Simulation summary

DFT (PBEsol) run on ordered K0.8Li0.2F in #166 finished: calculated direct gap E_g,dir = 6.138 eV
DFT (PBEsol) run on MgZn2Te3 in P3m1 finished: m_h* (harmonic average over directions) = 0.232 mₑ
DFT (PBE) run on MgMnF4 in Cmmm finished: formation energy from the elements = -2.89 eV atom⁻¹
DFT-LDA run on CuIn2GeO6 in P-6m2 finished: highest spin magnetic moment among all atomic sites = 0.591 μB
DFT (PBE) run on half-Heusler ScNiSb finished: crystal density = 6.531 g cm⁻³, average distance from each atom to its closest neighbor = 2.650 Å, lattice constant a = 6.120 Å, mean distance d_avg of the 4 nearest atoms from the Sc site = 2.650 Å [experimental value: a = 6.07 Å (X-ray diffraction)]
mBJ run on ordered InGa0.5Al0.5O3 in #8, +2% (001) biaxial strain finished: calculated direct gap E_g,dir = 3.378 eV
DFT (PBE) run on zinc blende BP in #216 finished: volume per atom = 11.9 A^3/atom [experimental value: volume 11.77 Å³/atom (diffraction)]
r2SCAN meta-GGA run on GaTe, atomically thin sheet finished: IP = 5.51 eV
DFT (PBEsol) run on LiCuBr2 in #123 (remark: doubtful: the gap is so narrow that the bands may be crossed or inverted) finished: calculated bandgap energy = 0.08 eV
DFT (PBEsol) run on hexagonal Laves phase CaMg2 finished: formation energy from the elements = -0.12 eV atom⁻¹ [experimental value: formation enthalpy -39.7 kJ/mol (C14)]
DFT (PBEsol) run on Ge3N4 in #159 (remark: doubtful) finished: formation energy from the elements = -0.20 eV atom⁻¹ [experimental value: Ge3N4 (phase not stated): formation enthalpy -15.1 kcal/mol (298 K)]
DFT (PBEsol) run on ordered Sn0.2Si0.8C in #82, P = 6 GPa finished: lattice constant a = 7.015 Å, c = 4.453 Å, crystal density = 4.412 g cm⁻³, average distance from each atom to its closest neighbor = 1.896 Å, shortest Si–X distance (X in the first shell) = 1.867 Å, first-shell Si bond distance (max.) = 1.900 Å
HSE06@PBE run on zinc-blende InP in F-43m, +2% biaxial strain in the (001) plane, other dimensions held finished: calculated direct gap E_g,dir = 0.741 eV [experimental value: unstrained InP (sphalerite, F-43m): band gap 1.35 eV (at Γ)]
PET-OMat-S+D3(BJ) (machine-learned potential) run on 1T-HfS2 in P-3m1 finished: lowest optical-branch frequency at the BZ center (negative for an imaginary mode) = 140.4 cm^-1
DFT (PBEsol) run on cubic LaAlO3 in #221, +1% (111) biaxial strain finished: lattice constant a = 3.791 Å, crystal density = 6.520 g cm⁻³, average distance from each atom to its closest neighbor = 2.050 Å, shortest O–X distance (X in the first shell) = 1.895 Å, first-shell O bond distance (max.) = 1.895 Å, strain component in the direction normal to (111) = -0.471 % [experimental value: unstrained LaAlO3 (ideal cubic perovskite, Pm-3m): a = 3.818 Å; unstrained LaAlO3 (rhombohedral perovskite, R-3c): density 6.51 g/cm³]
PET-OMat-S (machine-learned potential) run on InBN2 in #160 finished: formation energy from the elements = 0.13 eV atom⁻¹
DFT (PBEsol) run on GaSe in #140, uniaxially strained by -1.2% along [110] finished: volume per atom = 22.0 A^3/atom [experimental value: unstrained GaSe (P63/mmc): volume 24.13 Å³/atom (diffraction)]
DFT (PBEsol) run on Al2InGa3N6 in #157 finished: m_h* (harmonic average over directions) = 0.492 mₑ
DFT (PBEsol) run on VNbSe4 in #65 finished: lattice constant a = 8.670 Å, unit cell dimension b = 8.734 Å, c = 3.356 Å, crystal density = 6.009 g cm⁻³, average distance from each atom to its closest neighbor = 2.457 Å, shortest V–X distance (X in the first shell) = 2.417 Å
DFT (PBEsol) run on ordered Mg0.5Zn0.5O in #26, uniaxially strained by +0.8% along [100] finished: volume per atom = 11.9 A^3/atom
DFT (PBE) run on HfSi2GeO8 in #8 finished: formation energy from the elements = -2.41 eV atom⁻¹
PBE+D3(BJ) run on WMoS3Se in P3m1, -2.4% uniaxial strain along [0001] finished: volume per atom = 17.5 A^3/atom
DFT (PBE) run on Cu3Au-type Ni3Mn, (111)-plane biaxial strain: +1%, cell clamped out of plane finished: net spin moment = 1.17 μB per atom [experimental value: unstrained Ni3Mn (Cu3Au type, Pm-3m): saturation moment per atom 1.1 μB (0 K, ordered)]
PBE+D3(BJ) run on ordered Hf0.5Zr0.25Ti0.25S2 in #10, -2% (001) biaxial strain finished: volume per atom = 20.1 A^3/atom